HSE06 predicts that a ruthenium substitutional on germanium in orthorhombic CuGeO$_3$ (Ru doping level: 12.5%) (remark: not the ground state) has a calculated widest gap near the Fermi level of 2.201 eV, a calculated gap between filled and empty levels of 2.201 eV, a net spin moment of the cell of 7.999 μB and a largest spin moment on one atom of 0.755 μB. Measurements on undoped CuGeO3 (orthorhombic chain germanate, Pmma) find a band gap of 3.5 eV (optical absorption). LDA gives tetragonal Zn$_3$S$_2$Se in I$\bar{4}$m2 a calculated widest gap near the Fermi level of 1.544 eV and a calculated gap between filled and empty levels of 1.544 eV. mTASK gives a neutral yttrium self-interstitial in monoclinic Y$_2$ZrO$_5$ in C2/c (supercell size: 32 atoms) a calculated widest gap near the Fermi level of 3.966 eV and a calculated gap between filled and empty levels of 0.728 eV. r²SCAN gives AgCuAl2Te4 in I-42m a calculated widest gap near the Fermi level of 1.004 eV and a calculated gap between filled and empty levels of 1.004 eV. HSE06 predicts that a thallium substitutional on mercury in trigonal Mg$_2$HgZnS$_4$ in P3m1 (1 out of 4) has a calculated widest gap near the Fermi level of 1.044 eV and a calculated gap between filled and empty levels of 0.000 eV. HSE06 predicts that a carbon substitutional on sulfur (site 1 of 3) in wurtzite-stannite Cu$_2$HgSiS$_4$ (1 out of 16) has a calculated widest gap near the Fermi level of 0.917 eV and a calculated gap between filled and empty levels of 0.574 eV. r²SCAN gives a silicon substitutional on arsenic in tetragonal InAl$_2$As$_2$Sb in I$\bar{4}$m2 (1 out of 10) a calculated widest gap near the Fermi level of 1.142 eV and a calculated gap between filled and empty levels of 0.000 eV. HSE06 gives an iron substitutional on rhodium (site 2 of 2) in triclinic RhSi$_3$As$_2$ in P1 (1 out of 6) a calculated widest gap near the Fermi level of 0.923 eV, a calculated gap between filled and empty levels of 0.923 eV, a net spin moment of the cell of 1 μB and a largest spin moment on one atom of 1.731 μB. r²SCAN gives a neutral Se-on-S antisite in a sheet of ZnPSeS2 (30-atom cell) a calculated widest gap near the Fermi level of 2.299 eV and a calculated gap between filled and empty levels of 2.299 eV. DD-r2SCANH+SOC gives Sr substituting for Ba in Ba2BiTaO6 in C2/m (1 in 8) a calculated widest gap near the Fermi level of 3.759 eV and a calculated gap between filled and empty levels of 3.759 eV. Experimentally, Ba2BiTaO6 (R-3) has a band gap of 3.2 eV (film, 40 nm, optical absorption). optB86b-vdW gives GaNbO4 in I41md a calculated widest gap near the Fermi level of 1.943 eV and a calculated gap between filled and empty levels of 1.943 eV. HSE06 predicts that an arsenic substitutional on aluminum in YAP (YAlO$_3$) (1 out of 8) has a calculated widest gap near the Fermi level of 4.855 eV and a calculated gap between filled and empty levels of 4.855 eV. MS0 gives As substituting for S (next to 3 Ag, 2 Ba and 1 Bi) in Ba2Ag5BiS6 in C2/m (5.56% As) a calculated widest gap near the Fermi level of 1.222 eV and a calculated gap between filled and empty levels of 0.000 eV. HSE06 gives triclinic BaCrP$_2$O$_7$ in P$\bar{1}$ a calculated widest gap near the Fermi level of 4.356 eV, a calculated gap between filled and empty levels of 4.356 eV and a largest spin moment on one atom of 3.339 μB. PBEsol predicts that CaHBr2 in P-1 has a calculated widest gap near the Fermi level of 4.914 eV and a calculated gap between filled and empty levels of 4.914 eV. HISS predicts that AgBC4N4 in P-43m has a calculated widest gap near the Fermi level of 6.717 eV and a calculated gap between filled and empty levels of 6.717 eV. r²SCAN gives a neutral vacant lanthanum site in orthorhombic CsLa$_2$CuSe$_4$ in Cmcm (supercell size: 32 atoms) a calculated widest gap near the Fermi level of 0.940 eV and a calculated gap between filled and empty levels of 0.000 eV. OFR2 gives monoclinic Bi$_3$Sb$_9$Se$_{11}$ClTe$_6$ in Cm a calculated widest gap near the Fermi level of 0.497 eV and a calculated gap between filled and empty levels of 0.000 eV. HSE06 predicts that rhombohedral KScS$_2$ in R$\bar{3}$m has a calculated widest gap near the Fermi level of 2.834 eV and a calculated gap between filled and empty levels of 2.834 eV. PBEsol gives rhombohedral K$_2$InBiCl$_6$ in R3 a calculated widest gap near the Fermi level of 2.097 eV and a calculated gap between filled and empty levels of 2.097 eV. HISS predicts that a fluorine substitutional on oxygen (site 1 of 2) in rhombohedral CdBi$_2$PbO$_6$ in R3 (1 out of 24) (remark: doubtful: the cells may differ in a second way, such as a distortion that only some of them made, so their differences needn't come from the stated change) has a calculated widest gap near the Fermi level of 1.509 eV and a calculated gap between filled and empty levels of 1.509 eV. HISS gives FeCl4 in Cmmm a calculated widest gap near the Fermi level of 1.011 eV, a calculated gap between filled and empty levels of 1.011 eV and a largest spin moment on one atom of 2.399 μB. rev-vdW-DF2 gives triclinic Mo₄SSeTe₆ in P1, No. 1 a calculated widest gap near the Fermi level of 0.338 eV and a calculated gap between filled and empty levels of 0.338 eV. HSEsol predicts that InGa3N4 in P-4m2 has a calculated widest gap near the Fermi level of 1.997 eV and a calculated gap between filled and empty levels of 1.997 eV. In the lab, InGa3N4 (alloy, P63mc) shows a band gap of 2.55 eV (film, 105 nm, 295 K, optical transmission).